crystal & symmetry & system & theory & remark & top optical phonon [cm-1] & experiment \\
\hline
WMo3S8 & P-6m2 & +3.38% shear strain between [1-100] and [0001] & rVV10 & without LO-TO splitting & 446 & - \\
rock salt zinc(II) oxide & No. 225 & under uniaxial strain of +0.5% in the [001] direction & LDA & without LO-TO splitting & 252 & unstrained ZnO (P63mc): highest zone-centre phonon = 551.7 cm⁻¹ (single crystal, 10 K, inelastic neutron scattering) \\
CsErS2 & No. 166 & (0001) plane strained biaxially by -2.4% & r2SCAN & without LO-TO splitting & 290 & - \\
Ba2Ca2P2O & No. 139 & - & PBEsol & without LO-TO splitting & 364 & - \\
YCo4Ga & No. 216 & - & HSE06 & without LO-TO splitting & 307 & - \\
NiAl & Pmmn & - & HSE06 & without LO-TO splitting & 371 & - \\
Ba2ZnAl7 & P-4m2 & - & PBEsol & without LO-TO splitting & 342 & - \\
Ga3BP4 & No. 160 & under uniaxial strain of -1% in the [0001] direction & r2SCAN & without LO-TO splitting & 735 & - \\
L12 Ni3Ge & Pm-3m & +0.8% uniaxial strain along [111] & r2SCAN & without LO-TO splitting & 298 & - \\
marcasite-type ruthenium diantimonide & No. 58 & - & PET-OMAD-S (machine-learned potential) & without LO-TO splitting & 241 & - \\
AlCuN & No. 129 & under an applied pressure of 12 GPa & r2SCAN & without LO-TO splitting & 704 & - \\
Au2SnS2Se & No. 36 & - & PBEsol & without LO-TO splitting & 372 & - \\
Y3Pt2Zn & P4/mmm & - & PBEsol & without LO-TO splitting & 195 & - \\
Al3As2Sb & No. 157 & - & PBEsol & without LO-TO splitting & 357 & - \\
AgIn2NiBiSb & No. 5 & under an applied pressure of 8 GPa & MACE-MPA-0 (machine-learned potential) & without LO-TO splitting & 192 & - \\
Ba6Sr2MgCa3 & No. 44 & under uniaxial strain of +0.75% in the [100] direction & r2SCAN & without LO-TO splitting & 122 & - \\
Ca2Cu2SbAs & No. 187 & - & PBEsol & without LO-TO splitting & 243 & - \\
GdTaO4 & P2/c & -1% biaxial strain in the (001) plane & r2SCAN & without LO-TO splitting & 816 & - \\
Rh3Ir & No. 221 & under uniaxial strain of +3% in the [001] direction & PET-OMat-S (machine-learned potential) & without LO-TO splitting & 212 & - \\
Hf3Nb5Ru4 & I4/mmm & +1% uniaxial strain along [001] & PBEsol & without LO-TO splitting & 228 & - \\
Au5Sn & R32 & +1.5% uniaxial strain along [0001], other dimensions held & HSE06 & without LO-TO splitting & 121 & - \\
SrCuBiTe3 & No. 11 & - & PBEsol & without LO-TO splitting & 166 & - \\
LaS2 & C2/m & - & PET-OMat-S (machine-learned potential) & without LO-TO splitting & 399 & - \\
Ba4GeS5 & No. 79 & under an applied pressure of 2 GPa & PBEsol & without LO-TO splitting & 282 & - \\